GaScBr6 in Fm-3m by B3PW91 => calculated smallest direct gap 1.873 eV
In6WO12 in R-3, on the lattice of Tl6WO12 by PBEsol => calculated smallest direct gap 1.328 eV
Sn2H2Cl4 in P21/c, (001) plane strained biaxially by +2% by HSE06 => calculated smallest direct gap 4.368 eV
AlB2N2P in P3m1, pressurized to 6 GPa by HSE06 => calculated smallest direct gap 1.968 eV
orthorhombic BaSi2 by N12 => calculated smallest direct gap 1.033 eV [experimental value: BaSi2 (Pnma): smallest direct gap = 1.39 eV (film, 500 nm, 295 K, direct absorption edge from photocurrent spectrum)]
Y2Bi2Te3S3 in Pm by HSE06+D3 => calculated smallest direct gap 1.215 eV
ordered Mg0.5Cd0.5S in P4/mmm, pressurized to 12 GPa by HSE06 => calculated smallest direct gap 2.910 eV
Zr2HfSiC4 in P3m1 by PBEsol => calculated smallest direct gap 1.139 eV
WTiRb2N4 in I-4, lattice fixed to that of K2TiWN4 by PBEsol0+SOC => calculated smallest direct gap 3.753 eV, elastic constant C11 157.5 GPa, elastic constant C12 56.73 GPa, elastic constant C13 66.07 GPa, elastic constant C33 101.4 GPa, elastic constant C44 -72.88 GPa
AlAsO4 in Cmcm, lattice fixed to that of AlNbO4 by HSE06 => calculated smallest direct gap 3.953 eV
Al2SrO4 in P21, -1.5% biaxial (010) strain at constant perpendicular cell length by HSE06 => calculated smallest direct gap 6.209 eV, median energy of the optical transitions 13.23 eV [experimental value: unstrained Al2SrO4 (P21): optical gap = 6.5 eV (onset of fundamental absorption in VUV spectra)]
C14H12O8S4 in P-1, at 3 GPa by DD-r2SCANH => calculated smallest direct gap 2.359 eV
AgGaCl4 in P-1 by HSE06+D3(BJ) => calculated smallest direct gap 4.656 eV
ZnGeS3 in R-3 by N12-SX => calculated smallest direct gap 2.162 eV
Ag2HgSnSTe3 in Cm, +1.6% biaxial strain in the (010) plane, other dimensions held by PBEsol0 => calculated smallest direct gap 0.906 eV
full-Heusler AlFe2V by r2SCAN => calculated smallest direct gap 0.480 eV
In5AlAs4Sb2 in Pmm2, on the lattice of In5AlP4Sb2 by HSE06 => calculated smallest direct gap 0.800 eV
NbAgO3 in C2/m by TM => calculated smallest direct gap 2.013 eV [experimental value: NbAgO3 (Pbcm): band gap = 2.8 eV (polycrystal, UV-vis absorption)]
BaSbO3 in C2/m by HSE06 => calculated smallest direct gap 2.769 eV [experimental value: BaSbO3 (breathing-distorted cubic perovskite, Fm-3m): smallest direct gap = 2.54 eV (powder, 300 K, diffuse reflectance spectroscopy)]
WCl6 in R-3, pressurized to 1.5 GPa by HSE06+D3 => calculated smallest direct gap 2.628 eV
Sn2HfSSe5 in P3m1, +0.75% [1-100] uniaxial strain by HSE06+D3 => calculated smallest direct gap 1.735 eV, hole mass (harmonic mean over directions) 0.501 m_e, energy relative to the unstrained cell 0.476 meV/atom, uniaxial stress, positive in tension 0.815 GPa
AgK5O2Se in P4/mmm by HSE06 => calculated smallest direct gap 2.836 eV, hole mass (harmonic mean over directions) 1.961 m_e, shear modulus (Hill average) 11.56 GPa, Young's modulus (Hill average) 30.10 GPa, elastic constant C11 46.28 GPa, elastic constant C12 8.33 GPa
CaZnO2 in Pmmn by HSE06@PBE => calculated smallest direct gap 4.655 eV
SnCdPbS3 in P3m1 by r2SCAN => calculated smallest direct gap 0.732 eV